Computed values

At the PBEsol level, CaMgO₂ (Pmmn) (remark: without LO-TO splitting) shows a top zone-centre optical mode of 530 cm^-1.
At the rev-vdW-DF2 level, SrHg2Ge2 (I4/mmm) (remark: without LO-TO splitting) shows a top zone-centre optical mode of 129 cm^-1.
At the PBEsol level, CuPt₂Hf (P4/mmm) (remark: without LO-TO splitting) shows a top zone-centre optical mode of 179 cm^-1.
According to SevenNet-0 (machine-learned potential), ScPdNi4 (F-43m) (+1.5% uniaxial strain along [110]) (remark: without LO-TO splitting) has a top zone-centre optical mode of 332 cm^-1.
At the PBEsol level, CuHgBa₂ (R3m) (remark: without LO-TO splitting) shows a top zone-centre optical mode of 136 cm^-1.
At the HSE06 level, Cr3N2 (R-3m) (remark: without LO-TO splitting) shows a top zone-centre optical mode of 677 cm^-1.
At the PET-OMAD-S+D3(BJ) (machine-learned potential) level, NiAs-type BaO (P63/mmc) (+2% biaxial strain in the (10-10) plane, other dimensions held) (remark: without LO-TO splitting) shows a top zone-centre optical mode of 411 cm^-1. As measured, unstrained BaO (Fm-3m) has a highest zone-centre phonon of 146 cm⁻¹ (infrared TO mode).
At the MACE-MPA-0 (machine-learned potential) level, Lu₂BaSe₃ (P3̄m1) (remark: without LO-TO splitting) shows a top zone-centre optical mode of 174 cm^-1.
At the PBEsol level, Ag₂Rb₂SeTe (P6̄m2) (remark: without LO-TO splitting) shows a top zone-centre optical mode of 164 cm^-1.
According to PET-OMat-S (machine-learned potential), Ni₂FeMgC (P4/mmm) (remark: without LO-TO splitting) has a top zone-centre optical mode of 628 cm^-1.
At the EAM (force field) level, AuTa (P4/nmm) (remark: doubtful: it relaxed to a cell whose proportions differ from the given one's by over 8%; without LO-TO splitting) shows a top zone-centre optical mode of 138 cm^-1.
According to GFN1-xTB (tight binding), Al₂Ga₃As₄Sb (R3m) (remark: without LO-TO splitting) has a top zone-centre optical mode of 342 cm^-1.
According to r2SCAN, Li2O (P42/mnm) (-2.4% biaxial strain in the (110) plane) (remark: without LO-TO splitting) has a top zone-centre optical mode of 752 cm^-1. Measurements on unstrained Li2O (antifluorite, Fm-3m) find a highest zone-centre phonon of 520 cm⁻¹ (powder, Raman spectroscopy).
At the PBEsol level, V₂TaC₃ (P6̄m2) (remark: without LO-TO splitting) shows a top zone-centre optical mode of 706 cm^-1.
According to r2SCAN, PtCoY₂B (P4/mmm) (under biaxial strain of +3% in the (110) plane, other dimensions fixed) (remark: without LO-TO splitting) has a top zone-centre optical mode of 642 cm^-1.
At the rVV10 level, ReSSe (P3m1) (remark: without LO-TO splitting) shows a top zone-centre optical mode of 346 cm^-1.
According to MACE-MPA-0 (machine-learned potential), Zn₃Hg₂Se₄Te (R3m) (pressure: 6 GPa) (remark: without LO-TO splitting) has a top zone-centre optical mode of 238 cm^-1.
At the PET-OMat-S (machine-learned potential) level, Lu₂SiSe (P4/mmm) (remark: without LO-TO splitting) shows a top zone-centre optical mode of 269 cm^-1.
At the HSE06 level, Mg₂Pd₂Sc (P3̄m1) (remark: without LO-TO splitting) shows a top zone-centre optical mode of 275 cm^-1.
According to HSE06, Co₂SrAs₂ (I4/mmm) (remark: doubtful: it relaxed to a cell whose proportions differ from the given one's by over 8%; without LO-TO splitting) has a top zone-centre optical mode of 258 cm^-1.
At the PBEsol level, Al₂TaTi₃C₂ (P3m1) (remark: without LO-TO splitting) shows a top zone-centre optical mode of 683 cm^-1.
According to PET-OMAD-S (machine-learned potential), AlGaZnSe₃Te (P1) (remark: without LO-TO splitting) has a top zone-centre optical mode of 353 cm^-1.
According to PBEsol+D3, AlCuTe₂ (I4̄2d) (under biaxial strain of -2.4% in the (001) plane, other dimensions fixed) (remark: without LO-TO splitting) has a top zone-centre optical mode of 356 cm^-1.
At the BEEF-vdW level, LaKSi₂O₆ (Fm3̄m) (remark: without LO-TO splitting) shows a top zone-centre optical mode of 775 cm^-1.
According to Stillinger-Weber (force field), Hg₄S₂SeTe (Amm2) (remark: without LO-TO splitting) has a top zone-centre optical mode of 334 cm^-1.
According to HSE06, L12 Ru₃Nb (Pm3̄m) (under uniaxial strain of +2% in the [001] direction, other dimensions fixed) (remark: without LO-TO splitting) has a top zone-centre optical mode of 190 cm^-1.
At the r2SCAN level, ordered Mg₀.₇₅Hg₀.₂₅Te (P4̄3m) (uniaxial strain ∥ [001]: -1.5%) (remark: without LO-TO splitting) shows a top zone-centre optical mode of 268 cm^-1.
At the EAM (force field) level, Pd₅Mg (Cmmm) (remark: without LO-TO splitting) shows a top zone-centre optical mode of 345 cm^-1.
According to PBEsol, InAgIrZr (F4̄3m) (remark: without LO-TO splitting) has a top zone-centre optical mode of 176 cm^-1.
According to PET-MAD-S 1.6 (machine-learned potential), Rb2PdF3Cl (Amm2) (remark: without LO-TO splitting) has a top zone-centre optical mode of 503 cm^-1.
At the rVV10 level, Sb₄Te₄SeS (P2/m) (remark: without LO-TO splitting) shows a top zone-centre optical mode of 171 cm^-1.
At the PET-OMat-S (machine-learned potential) level, CdZnCaBa (F4̄3m) (remark: without LO-TO splitting) shows a top zone-centre optical mode of 128 cm^-1.